Computed values

Calculations on C28H24N6 (P-1) with r2SCAN+rVV10 shifted to the HSE06 gap yield a n (λ = 589 nm, E at 65° to c) of 1.63, a refractive index for 589 nm light polarised at an angle of 33° to the a-axis of 1.90 and a real part of the refractive index at 589 nm with the electric field 27° off the b axis of 2.19.
Calculations on BC₃ClCsF₉ (No. 198) with r2SCAN meta-GGA yield a CBM effective mass of 6.60 m_e.
With r2SCAN + spin-orbit coupling, we obtain for AsOScSr (No. 26) a band gap E_g including spin-orbit coupling (r2SCAN) of 1.71 eV.
With r2SCAN meta-GGA, we obtain for BiK₂O₉Si₃ (No. 146) a mean Bader atomic volume of potassium of 21.3 Å3, a mean Bader atomic volume of bismuth of 14.8 Å3, a mean Bader atomic volume of silicon of 2.8 Å3 and a mean Bader atomic volume of oxygen of 17.9 Å3.
Calculations on InPaS₄Tl₂ (No. 10) with r2SCAN+rVV10 yield a d_NN(Pa–S) of 2.56 Å, a d_NN(In–S) of 2.99 Å and a d_NN(Tl–S) of 3.11 Å.
Calculations on Ga₃LaRu₂ (No. 191) with r2SCAN meta-GGA yield a magnetic moment per atom of 0.0 μB per atom.
With r2SCAN+rVV10 shifted to the HSE06 gap, we obtain for C₂₀H₁₆N₆O₈S₂ (No. 2) a calculated E_onset − E_g of 0.01 eV, a lowest photon energy with direct absorption coefficient α_dir ≥ 10 μm⁻¹ of 3.84 eV, a direct absorption coefficient at 589 nm of 0.00 per μm and a η_max of an ideal 0.5 μm thick solar cell (direct transitions only) of 12.4 %.
Calculations on Hf3Au4Ge2 (P-62m) with r2SCAN meta-GGA yield an interband ε_2 averaged over 800–2500 nm of 21.
Calculations on BiK₂Mg₂Sb (No. 99) with r2SCAN+rVV10 yield a CBM effective mass of 0.14 m_e.
Calculations on CoTa (No. 166) with r2SCAN meta-GGA yield a per-atom electron population of the occupied Ta(5d) states of 4.1, a centre of gravity of the occupied Ta 5d states with respect to the Fermi energy of -2.52 eV, a per-atom electron population of the occupied Co(3d) states of 7.8 and a centre of gravity of the occupied Co 3d states with respect to the Fermi energy of -2.38 eV.
With HSE06 hybrid DFT, we obtain for CoMn₄O₈ (No. 12) a maximum absolute local magnetic moment on Mn (atomic-sphere integration) of 4.26 μB.
With r2SCAN+rVV10, we obtain for Sn-119 Mossbauer data on Bi₃SbSn₃ (No. 2) a mean IS (vs. CaSnO₃ or SnO₂) of 2.49 mm/s.
With HSE06 hybrid DFT, we obtain for CrGaO₆Sb (No. 102) a calculated smallest direct gap of 2.35 eV and a calculated energy gap including spin-orbit interaction of 2.18 eV.
Calculations on GaPt₆Y₂ (No. 12) with r2SCAN meta-GGA yield a mean Bader atomic volume of yttrium of 14.1 Å3, a mean Bader atomic volume of platinum of 20.5 Å3 and a mean Bader atomic volume of gallium of 11.0 Å3.
With r2SCAN meta-GGA, we obtain for Np-237 Mossbauer data on NpRh₃S₈Tl₃ (No. 166) a Np Mössbauer isomer shift with respect to NpAl₂ of -9 mm/s.
Calculations on Al₄Au₃Zr₂ (No. 64) with r2SCAN meta-GGA yield an ε_2^inter(0.5 eV) of 58, an ε_2^inter(0.75 eV) of 43, an ε_2^inter(1 eV) of 35, an ε_2^inter(1.25 eV) of 27, an ε_2^inter(1.5 eV) of 27 and an ε_2^inter(2 eV) of 17.
Calculations on Ta4GaGeC2 (P-6m2) with r2SCAN meta-GGA yield an elastic stiffness constant C11 of 309 GPa, an elastic stiffness constant C12 of 138 GPa, an elastic stiffness constant C13 of 185 GPa, an elastic stiffness constant C33 of 301 GPa and an elastic stiffness constant C44 of 174 GPa.
Experiment gives BRu (P-6m2) a bulk modulus of 261 GPa (powder). Calculations on BRu (No. 71) with r2SCAN meta-GGA yield a bulk modulus B_0 of 306 GPa.
Calculations on FeN₂Zr₄ (No. 63) with r2SCAN meta-GGA yield a magnetic moment per atom of 0.0 μB per atom.
Calculations on Ru-99 Mossbauer data on Ga₄Rh₂RuSr (No. 166) with r2SCAN meta-GGA yield a Ru IS vs. Ru metal of -0.66 mm/s, a signed quadrupole coupling constant (QCC) of Ru of -0.23 mm/s, an electric field gradient (EFG) V_zz at ruthenium nuclei of -2.92 ×10²¹ V/m² and an EFG asymmetry (Ru) of 0.00.
Calculations on C₆H₂₀Cl₄N₄ (No. 12) with r2SCAN+rVV10 yield a volume of 9 A^3/atom.
Calculations on Ba₇Nb₄O₂₁Ti₂ (No. 166) with r2SCAN meta-GGA yield an average Ba Bader charge of 1.60 e, an average Ti Bader charge of 2.29 e, an average Nb Bader charge of 2.77 e and an average O Bader charge of -1.28 e.
With r2SCAN meta-GGA, we obtain for As₄CuLa₂Pt₃ (No. 115) an ε_2^inter(3 eV) of 13 and an ε_2^inter(5 eV) of 8.5.
Calculations on La5GeS5 (C2/m) with r2SCAN+rVV10 yield a real part of the dielectric constant at a wavelength of 633 nm of 4.2 and an ε″(633 nm) of 3.8.
Calculations on CsRbIn2Br8 (I-4) with r2SCAN+rVV10 yield a m_e* in the ab plane of 0.52 m_e and an electron effective mass along c of 0.61 m_e.
With r2SCAN meta-GGA, we obtain for LaSiZn (No. 47) a saturation magnetisation μ_0M_s of 0.029 T and a spin polarisation P(E_F) of 8 %.
Calculations on Pd₅Si (No. 12) with r2SCAN meta-GGA yield a CIE L* of 80, an a* coordinate in CIELAB color space of 1, a CIELAB b* of 5 and a CIELAB chroma of 5.
Calculations on I₄MnV (No. 10) with r2SCAN+U+rVV10 yield a volume of 33 A^3/atom.
Calculations on Al₂Pt₂Zn (No. 164) with r2SCAN meta-GGA yield a d_NN(Pt–Al) of 2.49 Å and a d_NN(Pt–Zn) of 2.59 Å.
Calculations on Ag₂₅Bi₃O₁₈ (No. 147) with r2SCAN meta-GGA yield a heat of formation of -0.4 eV/atom.
With r2SCAN+U, we obtain for CoCrGaO₄ (No. 91) an elastic stiffness constant C11 of 331 GPa, an elastic stiffness constant C12 of 138 GPa, an elastic stiffness constant C13 of 161 GPa, an elastic stiffness constant C33 of 297 GPa, an elastic stiffness constant C44 of 91.5 GPa and an elastic stiffness constant C66 of 66.5 GPa.
Calculations on BiTiZn (No. 139) with r2SCAN meta-GGA yield a G-modulus of 42.0 GPa, a Young's modulus (Y) of 105 GPa, a Poisson's ratio ν of 0.25, a mass per unit volume of 8.73 g cm⁻³, a bulk modulus (K) of 71.3 GPa and a universal anisotropic index of 0.18.